DFT results

Q: What does optB86b-vdW give for monoclinic EuKGeS4 (#4)?
A: The formation energy per atom is -1.20 eV per atom.

Task: estimate the vdW-DF3-opt2 result for B33 PtHf (#63).
Answer: formation energy per atom -1.14 eV per atom
Measurements on it find a formation enthalpy of -226 kJ/mol (experimental value quoted from Gachon et al.).

Task: estimate the BEEF-vdW result for MoSi2-type Hf2Cu (I4/mmm).
Answer: formation energy per atom -0.16 eV per atom

Q: What does PBE0 give for LaNi12B6 (Cmc21)?
A: The formation energy per atom is -0.34 eV per atom.

Task: estimate the MS2 result for tetragonal Ru2Ge3 (#116).
Answer: formation energy per atom -0.41 eV per atom

Q: What does r²SCAN, corrected for spin-orbit coupling give for filled skutterudite Ru4EuSb12?
A: The formation energy per atom is -0.36 eV per atom.

Q: What does r²SCANh give for chalcopyrite CuAlS2 (I-42d)?
A: The formation energy per atom is -1.02 eV per atom.

Q: What does r²SCAN+D4 give for ZrSi2 (Cmcm)?
A: The formation energy per atom is -0.68 eV per atom.
When ZrSi2 (Cmcm) is measured, the formation enthalpy is -159 kJ/mol (C49, 298 K).

Task: estimate the r²SCANh result for orthorhombic SnCd2O4 (#55).
Answer: formation energy per atom -1.54 eV per atom

Q: What does r²SCANh give for sillenite Bi12SiO20?
A: The formation energy per atom is -1.43 eV per atom.

Q: What does r²SCAN+D4 give for wurtzite CuH?
A: The formation energy per atom is 0.12 eV per atom.
Measurements on CuH (P63mc) find a formation enthalpy of 5.1 kcal/mol (298 K).

Q: What does DFT (r2SCAN) give for post-perovskite PtCaO3?
A: The formation energy per atom is -1.80 eV per atom.

Task: estimate the r²SCAN+rVV10 result for russellite WBi2O6.
Answer: formation energy per atom -1.90 eV per atom
Experiment gives WBi2O6 (Pca21) a formation enthalpy of -1441 kJ/mol (oxide-melt solution calorimetry).

Q: What does HSEsol give for chalcopyrite FeAgSe2?
A: The formation energy per atom is -0.36 eV per atom.

Task: estimate the DFT (PBE) result for α-BeH2 (Ibam).
Answer: formation energy per atom -0.05 eV per atom
As measured, BeH2 (phase not stated) has a formation enthalpy of -4.6 kcal/mol (298.15 K).

Q: What does r²SCAN+D3 give for rhombohedral SrNa2GeS4 (#161)?
A: The formation energy per atom is -1.42 eV per atom.